{"formula": "carbon", "sg": "Fd3̄m", "measured": "electronic permittivity 5.9 (diamond), refractive index 2.42 (diamond, average index); C (graphite, P63/mmc): size of the birefringence 0.5 (single crystal)", "xc": "LDA", "average high-frequency dielectric constant": 5.765, "n_avg (long-wavelength limit, mean over directions)": 2.401, "ne − no": 0.000}
{"formula": "Ba₂TiPbO₆ (barium titanium lead oxide)", "sg": "Fm3̄m", "xc": "r²SCAN", "average high-frequency dielectric constant": 5.484, "n_avg (long-wavelength limit, mean over directions)": 2.342, "ne − no": 0.000}
{"formula": "ScAl₅N₆ (scandium aluminum nitride)", "sg": "C2/m", "xc": "LDA", "average high-frequency dielectric constant": 6.068, "n_avg (long-wavelength limit, mean over directions)": 2.463}
{"formula": "MgO", "sg": "Fm-3m", "case": "+3% biaxial strain in the (111) plane, other dimensions held", "measured": "unstrained MgO (Fm-3m): electronic permittivity 2.95 (table mostly at 300 K), refractive index 1.74 (at 589 nm)", "xc": "PBEsol", "average high-frequency dielectric constant": 3.250, "n_avg (long-wavelength limit, mean over directions)": 1.803, "ne − no": -0.012}
{"formula": "InAlN₂ (indium aluminum nitride)", "sg": "P3m1", "xc": "PBE+D2", "remark": "doubtful", "average high-frequency dielectric constant": 6.181, "n_avg (long-wavelength limit, mean over directions)": 2.486}
{"formula": "HfMoO₅ (hafnium molybdenum oxide)", "sg": "Pm", "xc": "PBE", "remark": "doubtful", "average high-frequency dielectric constant": 6.178, "n_avg (long-wavelength limit, mean over directions)": 2.486}
{"formula": "zinc-blende GaAs", "sg": "F-43m", "case": "at 4 GPa", "measured": "GaAs (F-43m) at ambient pressure: electronic permittivity 11.1 (300 K)", "xc": "PBE", "remark": "doubtful", "average high-frequency dielectric constant": 14.52}
{"formula": "Al₃As₂Sb", "sg": "Imm2", "case": "uniaxially strained by +2.4% along [100]", "xc": "PBEsol", "remark": "doubtful", "average high-frequency dielectric constant": 10.73}
{"formula": "cristobalite-like boron phosphate", "case": "uniaxially strained by -0.5% along [110]", "measured": "unstrained BPO4 (high-cristobalite type, I-4): refractive index 1.597 (at 589 nm, mean index); unstrained BPO4 (tetragonal I-4): electronic permittivity 2.7 (single crystal, in the basal plane, 300 K, FTIR reflectivity)", "xc": "RPBE", "average high-frequency dielectric constant": 2.583, "n_avg (long-wavelength limit, mean over directions)": 1.607}
{"formula": "ScInN₂ (scandium indium nitride)", "sg": "P3m1", "case": "+3.6% isotropic strain within the (0001) plane", "xc": "PBE", "remark": "doubtful", "average high-frequency dielectric constant": 7.469, "n_avg (long-wavelength limit, mean over directions)": 2.733}
{"formula": "CaZn₂P₂ (calcium zinc phosphide)", "sg": "P3̄m1", "case": "-1% isotropic strain within the (0001) plane", "xc": "PBEsol", "remark": "doubtful", "average high-frequency dielectric constant": 11.34, "n_avg (long-wavelength limit, mean over directions)": 3.368}
{"formula": "InGaAlP₃ (indium gallium aluminum phosphide)", "sg": "P3m1", "case": "+2% isotropic strain within the (0001) plane", "xc": "PBEsol", "remark": "doubtful", "average high-frequency dielectric constant": 10.40}
{"formula": "paratellurite (tellurium dioxide)", "measured": "electronic permittivity 5.38 (alpha, tetragonal paratellurite, single crystal, along c, 300 K, FT-IR reflectance), refractive index 2.3 (tetragonal, single crystal, at 630 nm), size of the birefringence 0.16 (paratellurite, single crystal, at 589 nm)", "xc": "PBEsol", "average high-frequency dielectric constant": 6.148, "n_avg (long-wavelength limit, mean over directions)": 2.479, "ne − no": 0.175}
{"formula": "ZrPCl", "sg": "P4̄m2", "xc": "PBEsol", "remark": "doubtful", "average high-frequency dielectric constant": 19.43, "n_avg (long-wavelength limit, mean over directions)": 4.408}
{"formula": "ZrSiC₂", "sg": "P3m1", "xc": "r2SCAN+D3(BJ)-ATM", "remark": "doubtful", "average high-frequency dielectric constant": 12.76, "n_avg (long-wavelength limit, mean over directions)": 3.572}
{"formula": "Cd₄S₃Se", "sg": "P3m1", "xc": "PBE", "remark": "doubtful", "average high-frequency dielectric constant": 6.513}
{"formula": "B1 sodium hydride", "case": "+1% isotropic strain within the (001) plane", "measured": "unstrained NaH (B1, Fm-3m): refractive index 1.47 (at 589 nm)", "xc": "AM05", "average high-frequency dielectric constant": 3.212, "n_avg (long-wavelength limit, mean over directions)": 1.792, "ne − no": -0.009}
{"formula": "hafnium titanate", "sg": "I4̄m2", "case": "under an applied pressure of 10 GPa", "measured": "HfTiO4 (orthorhombic, Pbcn): refractive index 2.08 (film, at 550 nm, as deposited, XPS Hf:Ti 0.48:0.52)", "xc": "LDA", "average high-frequency dielectric constant": 5.385, "n_avg (long-wavelength limit, mean over directions)": 2.320, "ne − no": -0.157}
{"formula": "ScGaAl₂N₄ (scandium gallium aluminum nitride)", "sg": "P4mm", "xc": "PBE", "remark": "doubtful", "average high-frequency dielectric constant": 8.790, "n_avg (long-wavelength limit, mean over directions)": 2.965}
{"formula": "magnesium germanium nitride", "sg": "R3̄m", "xc": "PBE", "average high-frequency dielectric constant": 6.123, "n_avg (long-wavelength limit, mean over directions)": 2.474, "ne − no": -0.197}
{"formula": "ZrSSe", "sg": "C2/m", "case": "on the lattice of SnSSe", "xc": "PBE+D3(BJ)", "remark": "doubtful", "average high-frequency dielectric constant": 11.38, "n_avg (long-wavelength limit, mean over directions)": 3.373}
{"formula": "Ga₂AlPAs₂", "sg": "Imm2", "xc": "PBE", "remark": "doubtful", "average high-frequency dielectric constant": 11.49, "n_avg (long-wavelength limit, mean over directions)": 3.390}
{"formula": "TiPtSi", "sg": "F-43m", "xc": "PBE", "average high-frequency dielectric constant": 17.91, "n_avg (long-wavelength limit, mean over directions)": 4.231, "ne − no": 0.000}
{"formula": "t-hafnium oxide", "case": "+1.5% isotropic strain within the (001) plane", "measured": "unstrained HfO2 (phase not stated): electronic permittivity 4 (from refractive index squared), refractive index 1.95 (infrared)", "xc": "PBEsol", "average high-frequency dielectric constant": 5.149, "n_avg (long-wavelength limit, mean over directions)": 2.269, "ne − no": -0.140}